{"compound": "trigonal Zn₂Pb₂SeTe₃", "space_group": "P3m1", "method": "rev-vdW-DF2", "formation energy [eV/atom]": -0.20}
{"compound": "monoclinic Pd₂Co", "space_group": "C2/m", "system": "in the ferromagnetic phase", "method": "DFT-PBEsol", "formation energy [eV/atom]": 0.03}
{"compound": "hexagonal MgGe₂", "space_group": "P6/mmm", "method": "PET-MAD-S 1.6 (machine-learned potential)", "formation energy [eV/atom]": 0.19}
{"compound": "monoclinic Al₄GaB₃As₈", "space_group": "Cm", "method": "DFT (LDA)", "remark": "doubtful: it includes the strain energy of another functional's geometry", "formation energy [eV/atom]": -0.08}
{"compound": "rhombohedral HgZn₃S₂Se₂", "space_group": "R3m", "method": "DFT (LDA)", "remark": "doubtful: it includes the strain energy of another functional's geometry", "formation energy [eV/atom]": -0.54}
{"compound": "tetragonal Pd₂Nb₃", "space_group": "I4/mmm", "method": "rMS-RPBEl", "formation energy [eV/atom]": -0.30}
{"compound": "BaTa3O8", "space_group": "C2/m", "method": "BEEF-vdW", "formation energy [eV/atom]": -2.82}
{"compound": "monoclinic HfNaPO₅", "space_group": "C2/c", "method": "DFT (LDA)", "remark": "doubtful: it includes the strain energy of another functional's geometry", "formation energy [eV/atom]": -3.11}
{"compound": "tetragonal Nb₇Ge", "space_group": "I4/mmm", "method": "SOGGA11", "remark": "doubtful: it includes the strain energy of another functional's geometry", "formation energy [eV/atom]": -0.09}
{"compound": "antiperovskite TlY₃C", "method": "optB88-vdW", "formation energy [eV/atom]": -0.60}
{"compound": "rhombohedral TiPt", "space_group": "R3̄m", "method": "DFT-HSE06", "remark": "doubtful: it includes the strain energy of another functional's geometry", "formation energy [eV/atom]": -0.63}
{"compound": "hexagonal Ga₂Sc₃Na₃N₆", "space_group": "P6̄", "method": "DFT (LDA)", "formation energy [eV/atom]": -1.00}
{"compound": "tetragonal AlCrAc₂O₆", "space_group": "P4/mmm", "method": "r2SCAN+rVV10", "remark": "not the ground state", "formation energy [eV/atom]": -3.46}
{"compound": "orthorhombic PtTi₂SiGe", "space_group": "Immm", "method": "PET-OMat-S (machine-learned potential)", "formation energy [eV/atom]": -0.77}
{"compound": "orthorhombic CoAgRu", "space_group": "Pmm2", "method": "DFT-r2SCAN", "formation energy [eV/atom]": 0.41}
{"compound": "monoclinic CrMo₅N₆", "space_group": "C2/m", "method": "DFT-r2SCAN", "formation energy [eV/atom]": -0.35}
{"compound": "trigonal In₂MnMo₃C₂", "space_group": "P3m1", "method": "BEEF-vdW", "remark": "doubtful: it includes the strain energy of another functional's geometry", "formation energy [eV/atom]": 0.00}
{"compound": "monoclinic SnNbTi₂S₈", "space_group": "P2/m", "method": "optB88-vdW", "remark": "doubtful: it includes the strain energy of another functional's geometry", "formation energy [eV/atom]": -1.17}
{"compound": "rhombohedral Mn₂MgC", "space_group": "R3m", "method": "RPA@PBEsol", "remark": "doubtful: it includes the strain energy of another functional's geometry", "formation energy [eV/atom]": 0.01}
{"compound": "Mo2Rh3Co3", "space_group": "Amm2", "method": "DFT-r2SCAN", "remark": "doubtful: it includes the strain energy of another functional's geometry", "formation energy [eV/atom]": -0.05}
{"compound": "rhombohedral LaYSbBi", "space_group": "R3m", "method": "MS0", "formation energy [eV/atom]": -1.19}
{"compound": "tetragonal Cu₆IrNi", "space_group": "P4/mmm", "method": "DFT-r2SCAN", "formation energy [eV/atom]": 0.08}
{"compound": "monoclinic In₂Sc₂Sb₃F₃", "space_group": "C2", "method": "DFT (LDA)", "remark": "doubtful: it includes the strain energy of another functional's geometry", "formation energy [eV/atom]": -1.61}
{"compound": "rhombohedral InSn₂N", "space_group": "R3m", "method": "DFT-r2SCAN", "formation energy [eV/atom]": 0.31}
{"compound": "monoclinic ordered AlP₀.₆As₀.₄", "space_group": "C2", "method": "PET-MAD-S 1.6 (machine-learned potential)", "formation energy [eV/atom]": -0.68}
{"compound": "rhombohedral Bi₇Al₃Tl₂In₂", "space_group": "R3m", "method": "DFT-r2SCAN", "formation energy [eV/atom]": 0.05}
{"compound": "hexagonal ZnSe", "space_group": "P6₃/mmc", "method": "rSCAN", "remark": "doubtful: it includes the strain energy of another functional's geometry", "formation energy [eV/atom]": -0.50, "lab value": "ZnSe (F-43m): formation enthalpy = -160 kJ/mol (298 K, thermochemical tables)"}
{"compound": "Ca3Sc2O6", "space_group": "I4/mmm", "method": "DFT-HSE06", "formation energy [eV/atom]": -3.21}
{"compound": "CoCu3Al4", "space_group": "P4/mmm", "method": "DFT (LDA)", "remark": "doubtful: it includes the strain energy of another functional's geometry", "formation energy [eV/atom]": -0.32}
{"compound": "tetragonal Ga₂CuRh₄Fe", "space_group": "P4/mmm", "method": "DFT-PBEsol", "formation energy [eV/atom]": -0.41}
{"compound": "tetragonal Al₂Mn", "space_group": "P4/mmm", "method": "DFT (LDA)", "remark": "doubtful", "formation energy [eV/atom]": -0.19}
{"compound": "orthorhombic Cu₅Pt₃", "space_group": "Cmmm", "method": "DFT-HSE06", "remark": "doubtful: it includes the strain energy of another functional's geometry", "formation energy [eV/atom]": -0.17}